DFT results

At the B3LYP level, wurtzite CdS shows a bulk modulus B of 53 GPa. Experimentally, it has a bulk modulus of 62.6 GPa (wurtzite). According to LDA, CsCl-type NiAl has a bulk modulus B of 187 GPa. Measurements on it find a bulk modulus of 166 GPa. At the r²SCAN, Reuss's bound at 300 K level, bromellite (BeO) shows a bulk modulus B of 215 GPa. Experimentally, it has a bulk modulus of 212 GPa (bromellite, wurtzite, assuming K' = 4). At the PBEsol, Reuss's bound at 300 K, on the crystal relaxed again in that level, 211 MAX phase Cr2AlC shows a bulk modulus B of 193 GPa. Experiment gives Cr2AlC (P63/mmc) a bulk modulus of 166 GPa (compression in a diamond-anvil cell). According to AM05, ε-FeSi (P213) has a bulk modulus B of 244 GPa. Experiment gives it a bulk modulus of 168.9 GPa (ultrasonic interferometry with synchrotron X-rays). According to OFR2, L12 NbRh3 has a bulk modulus B of 279 GPa. According to r²SCAN+rVV10, half-Heusler ZrNiSn (F-43m) has a bulk modulus B of 136 GPa. According to SCAN, zircon-type HoVO4 has a bulk modulus B of 149 GPa. When it is measured, the bulk modulus is 143 GPa (powder, high-pressure X-ray diffraction in argon). At the RPBE level, CaCu5-type LaNi5 (P6/mmm) shows a bulk modulus B of 123 GPa. Experimentally, it has a bulk modulus of 137.4 GPa (ultrasound). At the vdW-DF-cx level, Cs2CuCl4 (Pnma) shows a bulk modulus B of 13 GPa. Experiment gives Cs2CuCl4 (Pnma) a bulk modulus of 15 GPa. According to r²SCAN, Reuss's bound at 300 K, zircon-type LuPO4 (I41/amd) has a bulk modulus B of 152 GPa. In experiments on it, the bulk modulus is 169.3 GPa (Hill average of elastic constants measured by Brillouin scattering). At the optB88-vdW level, MnB4 (P21/c) shows a bulk modulus B of 265 GPa. In experiments on it, the bulk modulus is 254 GPa (monoclinic, Peierls-distorted, synchrotron powder X-ray diffraction in diamond anvil cell).